First-principles data

Calculations on Cu<sub>2</sub>GaBSe<sub>4</sub> [I-4] with HSE06 hybrid DFT yield a harmonic mean of the directional hole effective masses of 0.455 m_0 and a mixing enthalpy with respect to I-42d CuGaSe<sub>2</sub> and I-42d CuBSe<sub>2</sub> of 9.802 meV atom⁻¹.
Calculations on D022 NbNi<sub>3</sub> (+1% [001] uniaxial strain) with HSE06 hybrid DFT yield a cell volume per atom of 12.0 Å³/atom. In experiments on unstrained NbNi3 (I4/mmm), the volume is 12.14 Å³/atom (diffraction).